DFT results

[HSE] Zr₃C₂N in I4/mmm (remark: without LO-TO splitting): highest zone-center phonon frequency = 617 cm⁻¹
[r²SCAN] MgLa₂FeSe₆ in R3̄ (remark: doubtful; without LO-TO splitting): highest zone-center phonon frequency = 250 cm⁻¹
[GGA-PBEsol] HfZr₃B₄ in Cm (remark: without LO-TO splitting): highest zone-center phonon frequency = 640 cm⁻¹
[SevenNet-0 (machine-learned potential)] Cd6HfO8 in Fm-3m (remark: without LO-TO splitting): highest zone-center phonon frequency = 560 cm⁻¹
[PET-OMAD-S (machine-learned potential)] KLiSe in P4/nmm (remark: without LO-TO splitting): highest zone-center phonon frequency = 362 cm⁻¹
[GGA-PBEsol] TiPtCu4 in F-43m (remark: without LO-TO splitting): highest zone-center phonon frequency = 393 cm⁻¹
[r²SCAN] In₃P₂Sb in Cm (remark: without LO-TO splitting): highest zone-center phonon frequency = 315 cm⁻¹ [measured: In3P2Sb (alloy, F-43m): highest zone-centre phonon = 295 cm⁻¹ (film, room-temperature Raman scattering)]
[GGA-PBEsol] Mg₃ZnO₄ in Cmmm, -2% biaxial strain in the (001) plane (remark: without LO-TO splitting): highest zone-center phonon frequency = 579 cm⁻¹
[MACE-MPA-0 (machine-learned potential)] NbFe₂In in Fm3̄m, +2% biaxial strain in the (110) plane, other dimensions held (remark: without LO-TO splitting): highest zone-center phonon frequency = 186 cm⁻¹
[GGA-PBEsol] Sc₆YInO₁₂ in R3̄, on the lattice of Sc6YGaO12 (remark: without LO-TO splitting): highest zone-center phonon frequency = 673 cm⁻¹
[GGA-PBEsol] BeO in Pm-3n, at 15 GPa (remark: without LO-TO splitting): highest zone-center phonon frequency = 1117 cm⁻¹ [measured: BeO (bromellite, P63mc) at ambient pressure: highest zone-centre phonon = 1097 cm⁻¹ (Raman)]
[PET-OMat-S (machine-learned potential)] Ag2GeTe3 in Imm2 (remark: without LO-TO splitting): highest zone-center phonon frequency = 209 cm⁻¹